Computed values

## Li9Nb3Cd2 (001) (space group P4/mmm), same orientation, cut at a different position
PBEsol results
surface energy σ: 0.51 J/m²

## Cs2Au3 (space group Immm)
r2SCAN+rVV10 results
solar absorptivity of a planar surface: 62 %
Q_LSP (−ε′/ε″) at 1064 nm: 0.00
optical reflectivity at a wavelength of 1064 nm: 36 %
luminous transmittance in daylight (10 nm film): 54 %
variation of reflectance R with polarisation at 1064 nm: 36 points

## W2Se3S (space group P-6m2)
r2SCAN+D4, averaged at 300 K results
⟨m_h*⟩: 1.18 m₀

## BaB2O4 (space group C2)
r2SCAN+rVV10 results
magnetization M: 0.00 μB/atom

## WS2 (space group P-6m2)
r2SCAN+D4 results
cell volume per atom: 19.9 Å^3/atom
observed: WS2 (R3m): volume 17.74 Å³/atom (diffraction)

## Ba2MnCd3Sb4 (space group P3m1)
HSE06 results
computed VBM–CBM gap: 0.71 eV

## Rb2Ti2O5 (space group C2/m)
r2SCAN+rVV10 results
crystallographic density D_x: 3.91 g cm⁻³
energy above the lowest-energy combination of other phases: -2 meV per atom
cohesive energy E_c: 5.81 eV/atom

## SrPtC3 (space group P6/mmm)
r2SCAN results
energy above the lowest-energy combination of other phases: -20 meV per atom
electronic density of states at the Fermi level N(E_F): 0.30 per eV per atom